At the PBEsol level, NbZr3Ti2N6 in #164 shows a bulk modulus B of 283 GPa. At the PBEsol level, NaSr2SbO in #123 shows a harmonic average of the effective mass of holes over crystal directions of 0.118 m_0, a Hill-averaged shear modulus G_H of 38.22 GPa, a Hill-averaged Young's modulus of 91.25 GPa, a second-order elastic constant C11 of 103.8 GPa and a second-order elastic constant C12 of 27.76 GPa. At the vdW-DF-C09 level, HfCoNiSi2 in I-4m2 shows an electronic density of states near the Fermi level (within about 0.2 eV) of 0.754 states/eV per atom and a largest atomic spin magnetic moment of 0.000 Bohr magnetons. According to PBEsol, cubic perovskite BaSiO3 has a Hill-averaged Poisson ratio of 0.224, a speed of sound (longitudinal, polycrystalline) of 7.651 km/s, a polycrystalline transverse sound velocity of 4.561 km/s and a Debye temperature from elastic wave velocities of 678.5 K. According to r2SCAN, Ca4ClF7 in #6 has a density ρ of 2.973 g cm⁻³, a mean nearest-neighbour distance of 2.292 Å, a lattice parameter along the a axis of 6.140 Å, a b of 3.718 Å, a c-axis length of 8.136 Å and a conventional-cell β of 98.62 degrees. According to rMS-RPBEl, TiNb3W2Al2 in #107 has an electronic density of states near the Fermi level (within about 0.4 eV) of 0.618 states/eV per atom and a ΔH_mix relative to Ti2WAl (P4/mmm) and Nb2WAl (P4/mmm) of -19.71 meV per atom. At the r2SCAN level, Li2BaSrSb2 in #164 shows a density ρ of 4.437 g cm⁻³, a mean nearest-neighbour distance of 3.053 Å, a lattice parameter along the a axis of 4.866 Å, a c-axis length of 8.804 Å and an average Sb-site bond length (3 nearest neighbors) of 2.811 Å. At the optB88-vdW level, Cu2O in #224 (under uniaxial strain of +0.75% in the [111] direction) shows a strain energy of -0.044 meV per atom and a stress along the uniaxial loading direction (positive for tension) of -0.160 GPa. At the GW (G0W0 from r2SCAN) level, In2AlGaSe4 in #5 shows a theoretical bandgap energy of 1.2 eV. According to r2SCAN, RbKCa2As2 in #99 has a heat of formation of -1.0 eV per atom. At the SG4 level, Sr2AgZn in #123 shows a heat of formation of -0.1 eV per atom. At the r2SCAN+rVV10 level, Ni2GeO4 in Fd-3m (at 16 GPa) shows a net magnetic moment μ of 0.6 μB per atom. According to PBEsol, PdGa2 in #225 has a second-order elastic constant C44 of 24.10 GPa, a Hill-averaged Poisson ratio of 0.419, a speed of sound (longitudinal, polycrystalline) of 4.102 km/s, a polycrystalline transverse sound velocity of 1.530 km/s and a Debye temperature from elastic wave velocities of 200.6 K. According to LC-ωPBE, GaPO4 in Cmcm (on the lattice of GaVO4) has a theoretical direct gap E_g,dir of 10.14 eV. In the lab, unstrained GaPO4 (P3121) shows a band gap of 7.1 eV. According to PBEsol, Nb2InC in #166 (using the Zr2InC cell parameters) has a room-temperature resistivity of 41 uOhm cm. At the PET-MAD-S 1.6 (machine-learned potential) level, GaAl2P3 in #36 shows a heat of formation of -0.7 eV per atom. At the PET-MAD-S 1.6 (machine-learned potential) level, BaPdInGa in #160 shows a volume per atom of 27 Å3/atom. At the HSE06 level, SrCa2Te3 in #164 shows a theoretical bandgap energy of 2.4 eV. According to GAM, yuanjiangite (AuSn) (remark: without LO-TO splitting) has a highest phonon wavenumber at q = 0 (without LO–TO splitting) of 123 cm⁻¹. At the LDA level, InGaTe3 in #36 shows a volume per atom of 31 Å3/atom. At the PET-OMat-S (machine-learned potential) level, TiSi4C5 in #44 shows a volume per atom of 11 Å3/atom. At the MS0 level, In3AlP3As in #38 shows a theoretical bandgap energy of 1.4 eV. According to SevenNet-0 (machine-learned potential), Nb2TaMo3 in P2/m has a heat of formation of -0.2 eV per atom. According to MS-PBEl, BaCaMo2O8 in #82 has a volume per atom of 16 Å3/atom.